Task: estimate the r2SCAN-L result for LuCoIrGe2 [I-4m2, tetragonal].
Answer: calculated energy band gap 0.00 eV

Task: estimate the HSE06 result for RuGa2 [Fddd, orthorhombic] (in the RuAl2 lattice).
Answer: calculated energy band gap 0.51 eV
Measurements on unstrained RuGa2 (Fddd) find an optical gap of 0.85 eV (298 K).

Task: estimate the HSE06 result for AlBN2 [Pmn21] (+2% biaxial strain in the (100) plane).
Answer: calculated energy band gap 5.36 eV

Task: estimate the HSE06 result for In3GaAs4 [Pmm2, orthorhombic].
Answer: calculated energy band gap 0.46 eV
Experimentally, In3GaAs4 (alloy, F-43m) has a band gap of 0.57 eV (13 K, photoluminescence).

Task: estimate the LDA result for Sr2MgSb2 [Cmc21, orthorhombic].
Answer: calculated energy band gap 0.86 eV

Task: estimate the GLLB-SC result for wurtsalt ZnZrN2.
Answer: calculated energy band gap 3.86 eV

Q: What does LC-ωPBE give for Ag2HgSiSe4 [Pmn21, orthorhombic]?
A: The calculated energy band gap is 5.70 eV.

Task: estimate the HSE06 result for CaLa2VO6 [R-3, rhombohedral].
Answer: calculated energy band gap 2.85 eV

Q: What does WC give for MoNb2CN2 [I4/mmm, tetragonal]?
A: The calculated energy band gap is 0.00 eV.

Q: What does HSE06 give for B2Al2PAs3 [Cm]?
A: The calculated energy band gap is 1.13 eV.

Task: estimate the optB86b-vdW result for full-Heusler ZrNi2Sn.
Answer: calculated energy band gap 0.00 eV
In the lab, ZrNi2Sn (Fm-3m) shows a band gap of 0 eV (Heusler, a metal, no gap).

Q: What does HSE06 give for Mn2InSbO6 [R3, rhombohedral] (remark: not the ground state)?
A: The calculated energy band gap is 1.50 eV.

Task: estimate the TASK result for YScAlN3 [P3m1, trigonal] (uniaxial strain ∥ [1-100]: +1.6%).
Answer: calculated energy band gap 1.16 eV

Q: What does HSE06 give for KSnFI2 [P21/m]?
A: The calculated energy band gap is 3.20 eV.

Q: What does r²SCAN give for AgAu3Al4 [I4mm]?
A: The calculated energy band gap is 0.00 eV.

Q: What does HSE06 give for Li2Mg2AlGaO6 [C2, monoclinic]?
A: The calculated energy band gap is 6.04 eV.

Q: What does HSE06 give for Hg4SSe2Te [C2/m] (on the lattice of Sn4SSe2Te)?
A: The calculated energy band gap is 0.00 eV.

Task: estimate the rSCAN result for Mg2AgHg3 [R-3m].
Answer: calculated energy band gap 0.00 eV

Task: estimate the DD-r2SCANH+SOC result for LuAgO2 [P63/mmc, hexagonal].
Answer: calculated energy band gap 4.16 eV

Q: What does HSE06 give for ZrCoAl5 [P4/mmm, tetragonal]?
A: The calculated energy band gap is 0.00 eV.

Task: estimate the HSE06 result for NiAuIn [Imma, orthorhombic] (uniaxial strain ∥ [010]: +3%).
Answer: calculated energy band gap 0.00 eV

Q: What does PBEsol give for Sr2Ag4Ga2SnSi [C2, monoclinic] (remark: doubtful: it relaxed to a cell whose proportions differ from the given one's by over 8%)?
A: The calculated energy band gap is 0.00 eV.

Q: What does HSEsol give for MnCo2Pb [Fm-3m, cubic]?
A: The calculated energy band gap is 0.00 eV.

Task: estimate the HISS result for Ca4SiGeO8 [F222, orthorhombic].
Answer: calculated energy band gap 6.64 eV

Q: What does sX-LDA give for hafnium diselenide (HfSe2) [R-3m, rhombohedral] (pressure: 2 GPa)?
A: The calculated energy band gap is 0.39 eV.
When HfSe2 (P-3m1) at ambient pressure is measured, the band gap is 1.13 eV.

Q: What does HSE06 give for PdP2O6 [Pmna] (+3% uniaxial strain along [100], other dimensions held)?
A: The calculated energy band gap is 3.90 eV.

Task: estimate the r2SCAN+D3(BJ) result for KRbAl2S4 [Pm, monoclinic] (remark: doubtful: it relaxed to a cell whose proportions differ from the given one's by over 8%).
Answer: calculated energy band gap 3.95 eV

Q: What does vdW-DF3-opt2 give for ZrAgCu4 [F-43m, cubic]?
A: The calculated energy band gap is 0.00 eV.

Task: estimate the r²SCAN result for Sr2BeN2 [I4/mmm, tetragonal].
Answer: calculated energy band gap 1.31 eV

Task: estimate the HSE06 result for CuAu [P6/mmm, hexagonal].
Answer: calculated energy band gap 0.00 eV

Q: What does DD-RSH-CAM give for pyrochlore lutetium titanate (uniaxial strain ∥ [001]: +1%)?
A: The calculated energy band gap is 5.44 eV.

Task: estimate the HISS result for La3Y3Bi3Te2Se [Cm, monoclinic] (pressure: 4 GPa).
Answer: calculated energy band gap 0.00 eV